Task: estimate the r2SCAN result for Np2K3O7 (C2).
Answer: E_coh per atom 5.41 eV per atom and ρ 5.81 g/cc

Q: What does r2SCAN give for LaAuGa3 (I-4m2)?
A: The electric field gradient (EFG) Vzz at gold nuclei is -18.2 ×10²¹ V/m² and the EFG asymmetry (Au) is 0.00.

Experimentally, Na (Im-3m) has a shear modulus of 2.53 GPa (bcc, 298 K), a Young's modulus of 6.8 GPa (bcc, 298 K), a Poisson's ratio of 0.34 (bcc, 298 K, annealed) and a C12 of 6.3 GPa.
Task: estimate the LAK result for Na (Im-3m).
Answer: G (polycrystalline average) 2.98 GPa, Young's modulus (isotropic average) 7.96 GPa, Poisson coefficient ν in the isotropic approximation 0.335, elastic modulus C12 7.5 GPa and elastic modulus C13 7.5 GPa

Task: estimate the r2SCAN result for AgLa2O (Cmcm).
Answer: net magnetic moment μ 0.0 Bohr magnetons per atom

Q: What does r2SCAN with HSE06 band edges give for interstitial Ba in Ba4Sb6O19 (I23) (optimal growth conditions for forming the defect) (remark: further charges may be stable)?
A: The formation energy in the +2 charge state with the Fermi level at the valence band maximum is -2.55 eV.

Task: estimate the r2SCAN+rVV10 result for Rb3Bi3NpS8 (R-3m).
Answer: Np 5f electron count per atom (filled states) 3.9, occupied Np 5f band center relative to the valence band maximum -0.77 eV, S 3p electron count per atom (filled states) 4.8 and occupied S 3p band center relative to the valence band maximum -2.15 eV

Task: estimate the r2SCAN result for the 193Ir Mössbauer spectrum of PtIr2Ge4 (C2/m).
Answer: Ir quadrupole splitting 2.15 mm/s, electric field gradient (EFG) Vzz at iridium nuclei 12.2 ×10²¹ V/m² and EFG asymmetry (Ir) 0.97

Task: estimate the r2SCAN+rVV10 result for Ga2Se2S (Imm2).
Answer: rms vibrational amplitude of gallium along a single axis at T = 0 K 0.045 angstrom, rms vibrational amplitude of selenium along a single axis at T = 0 K 0.043 angstrom and rms vibrational amplitude of sulfur along a single axis at T = 0 K 0.057 angstrom

Q: What does HSE06 give for mobile electrons in antiperovskite TlSm3C?
A: The Seebeck coefficient at 300 K and a carrier concentration of 1e+18 cm⁻³ is -7 uV/K, the Seebeck coefficient at 300 K and a carrier concentration of 1e+19 cm⁻³ is -16 uV/K, the Seebeck coefficient at 300 K and a carrier concentration of 1e+20 cm⁻³ is -72 uV/K and the Seebeck coefficient at 300 K and a carrier concentration of 1e+21 cm⁻³ is -40 uV/K.

Q: What does r2SCAN give for In2Au4La (I4/mmm)?
A: The electric field gradient (EFG) Vzz at lanthanum nuclei is -0.28 ×10²¹ V/m², the size of the La NMR quadrupolar coupling CQ is 1.41 MHz, the maximum lanthanum nuclear quadrupole resonance (NQR) frequency is 0.301 MHz, the electric field gradient (EFG) Vzz at gold nuclei is 2.20 ×10²¹ V/m² and the EFG asymmetry (Au) is 0.14.

Task: estimate the r2SCAN result for Mn3Co4Ge (I4/mmm).
Answer: real permittivity ε′ at 633 nm 15

Q: What does r2SCAN give for the 193Ir Mössbauer spectrum of AuIrMg5 (P4/mmm)?
A: The Ir quadrupole splitting is -0.34 mm/s, the electric field gradient (EFG) Vzz at iridium nuclei is -2.22 ×10²¹ V/m² and the EFG asymmetry (Ir) is 0.00.